At the QSGW with the vertex level, K2HgGeTe4 (No. 121) shows a band gap by QSGW with the vertex of 1.47 eV and a least direct gap by QSGW with the vertex of 1.59 eV.

At the r2SCAN level, Mg2Co3Si (No. 166) shows an energy of the cheapest swap of two unlike atoms of 0.95 eV.

According to HSE06, Bi3In4S10 (No. 2) has a computed least direct gap of 1.91 eV and a computed band gap with spin-orbit coupling of 1.28 eV.

According to r2SCAN, the (100) surface of Ba4CaMnSi8B4O28 (Fmm2) (remark: perhaps lowered by a distortion) has a surface energy of 1.21 J/m².

According to r2SCAN+rVV10, SrIn6 (P4/nbm) has a formation energy of -0.29 eV per atom.

According to r2SCAN, Zr6CN (No. 163) has a magnetic moment of 0.00 μB per atom.

At the r2SCAN level, the B20 MnSi(100) surface shows a work function of 4.38 eV.

At the PBEsol level, NdAuIn (P-62m) shows a volume of 23.6 Å³ per atom. In the lab, it shows a volume of 23.64 Å³/atom (diffraction).

At the r2SCAN level, the Mn2Al13(01-1) surface (No. 2) shows a work function of 4.18 eV.

According to r2SCAN+rVV10, Dy3NTe3 (No. 14) has a density-of-states mass of the electrons of 1.60 mₑ, a density-of-states mass of the holes of 0.52 mₑ, an electrons' least distance to the next band, among the states near their edge of 0.08 eV, an electron mass in the lightest direction of 0.69 mₑ, an electron mass in the heaviest direction of 1.56 mₑ and a distance from the electrons' edge to the other spin's of 0.00 eV.

At the HSE06 level, CsBiMgSe3 (No. 11) shows a computed least direct gap of 2.50 eV and a computed band gap with spin-orbit coupling of 1.64 eV.

According to HSE06, CsAs3O8 (No. 15) has a computed least direct gap of 4.65 eV, a density of 4.55 g/cm³ and an energy above competing phases of -47 meV/atom.

At the HSE06 level, SrGaSbO5 (No. 15) shows a computed least direct gap of 4.10 eV and a computed band gap with spin-orbit coupling of 4.10 eV.

At the r2SCAN level, the (001) surface of Fe7Ga (I4/mmm) (remark: on the Fe side of (001), next to Fe) shows a barrier to splitting adsorbed H2 in r2SCAN of 0.20 eV, a barrier to splitting gaseous H2 in r2SCAN of 0.12 eV, an energy of H2's fragments side by side in r2SCAN of -0.53 eV and a transition-state energy for splitting H2 in r2SCAN of 0.12 eV.

According to r2SCAN+rVV10, ZnNiTe3O8 (No. 5) has a largest atomic moment of 1.64 μB, a magnetisation of 0.00 T and a lead of parallel spins over the best other order of -10 meV per magnetic atom.

According to r2SCAN, the HfIr3(221) surface (No. 221) has a work function of 4.57 eV.